Simulation summary

With DFT (LDA), we obtain for SnSb (space group P6/mmm, no. 191) (at 1.5 GPa) a lowest optical phonon at the zone centre (negative if imaginary) of 25.16 cm⁻¹.
Calculations on Co3Cu2 (space group Immm, no. 71) (+1.6% uniaxial strain along [100], other dimensions held) with DFT (LDA) yield a computed band gap of 0.00 eV.
Calculations on HfZr (space group Cmmm) with PBE+rVV10L yield a volume of 22.3 Å³/atom.
Calculations on MnP-type FeP (-1% biaxial strain in the (001) plane) with DFT (PBEsol) (remark: not the ground state) yield a longest distance from Fe to its first shell of neighbours of 2.297 Å and a strain normal to the (001) plane of 0.720 %.
With DFT (LDA), we obtain for a two-dimensional structure of FeCoO4 (+1% biaxial strain in its plane) (remark: doubtful) a magnetic moment of 0.47 μB/atom.
In experiments on unstrained LiNbO3 (R3c), the optical gap is 3.78 eV. Calculations on LiNbO3 (space group C2/m, no. 12) (+0.5% biaxial strain in the (001) plane) with HSE06@PBE yield a computed band gap of 5.64 eV.
With rev-vdW-DF2, we obtain for FeCo3 (space group Pmm2, no. 25) a volume of 10.8 Å³/atom.
With GLLB-SC, we obtain for Mg2PBr (space group P-6m2, no. 187) (+3% shear strain between [1-100] and [11-20]) an electron effective mass of 0.33 m_e.
Calculations on WGe2SiO8 (space group P3, no. 143) with DFT (PBE) (remark: doubtful: it includes the strain energy of another functional's geometry) yield a formation energy of -1.92 eV/atom.
Calculations on Hg4Zn4S7Se (space group P3m1) (-4.5% uniaxial strain along [0001]) with Stillinger-Weber (force field) yield a lowest optical phonon at the zone centre (negative if imaginary) of 26.41 cm⁻¹.
Measurements on SiO2 (P3221) find a volume of 13.03 Å³/atom (diffraction). Calculations on SiO2 (space group I41/amd, no. 141) with DFT (PBE) yield a volume of 8.8 Å³/atom.
With SevenNet-0 (machine-learned potential), we obtain for BSb (space group P63/mmc, no. 194) (remark: doubtful: it includes the strain energy of another functional's geometry) a formation energy of 0.94 eV/atom.
Calculations on Zn3InAlO6 (space group R3m) with DFT (PBEsol) yield a volume of 11.4 Å³/atom.
Calculations on Y4Pd4InBi (space group P4/m, no. 83) with PET-OMAD-S (machine-learned potential) yield a formation energy of -0.91 eV/atom.
Calculations on NaScAl4 (space group Pm, no. 6) with PET-MAD-S 1.6 (machine-learned potential) yield a formation energy of -0.02 eV/atom.
Calculations on CdHfO3 (space group Cm, no. 8) with hybrid DFT (HSE06) yield a computed smallest direct gap of 3.709 eV.
Calculations on SrPdO2 (space group P4/mmm) (on the lattice of BaPdO2) with DFT (PBE) yield a computed band gap of 0.00 eV.
With PBE0@PBE, we obtain for BiAl3O6 (space group R3, no. 146) a computed smallest direct gap of 4.767 eV.
Calculations on MgCdZnS3 (space group P3m1) with MACE-MPA-0 (machine-learned potential) yield a shear modulus (Hill average) of 20.17 GPa, a Young's modulus (Hill average) of 54.08 GPa, an elastic constant C11 of 89.82 GPa, an elastic constant C12 of 41.64 GPa, an elastic constant C13 of 36.28 GPa and an elastic constant C33 of 102.4 GPa.
Calculations on LiNbO3-type MgSiO3 (+2.4% biaxial strain in the (0001) plane) with RPBE yield a hole mass (harmonic mean over directions) of 1.931 m_e.
With hybrid DFT (HSE06), we obtain for AuH4CoO4 (space group P-1) a largest spin moment on one atom of 1.831 μB.
With DFT (PBE), we obtain for Ca4CTeI2 (space group C2/m) a formation energy of -1.05 eV/atom.
With DFT (r2SCAN), we obtain for PbCdTe2 (space group I4/mcm) (at 1.5 GPa) a volume of 29.5 Å³/atom.
Calculations on a two-dimensional structure of ZrTaSe4 with PW91 yield a density of states within about 0.2 eV of the Fermi level of 0.380 states/eV per atom.
Calculations on Ta2Mo2O11 (space group R-3m, no. 166) (at 8 GPa) with PBE+D3(BJ) yield a volume of 13.2 Å³/atom.
Calculations on LiPSe2 (space group C2/m) with WC (remark: without LO-TO splitting) yield a highest zone-center phonon of 375 cm-1.
With DFT (LDA), we obtain for Ga3PAsBi (space group Imm2, no. 44) a formation energy of -0.18 eV/atom.
In the lab, CoPt (tetragonal, P4/mmm) shows a saturation moment per atom of 1.18 μB (low temperature). With DFT (r2SCAN), we obtain for CoPt (space group P63/mmc, no. 194) a magnetic moment of 1.16 μB/atom.
Calculations on KLiMoCl6 (space group F-43m, no. 216) with SevenNet-l3i5 (machine-learned potential) (remark: without LO-TO splitting) yield a highest zone-center phonon of 336 cm-1.
Calculations on TaNi3 (space group I4/mmm, no. 139) (on the lattice of TaPd3) with WC yield a density of states within about 0.2 eV of the Fermi level of 0.486 states/eV per atom, a mean Fermi velocity of 3.661 10⁵ m/s and a largest spin moment on one atom of 0.000 μB.
With DFT (LDA), we obtain for CuPt-ordered GaAlAs2 (space group R3m, no. 160) (-2.25% uniaxial strain along [0001]) a mean transverse strain of 0.500 %.
Calculations on CaHCl (space group P4/nmm, no. 129) (on the lattice of SrHCl) with RPBE yield a computed band gap of 4.29 eV.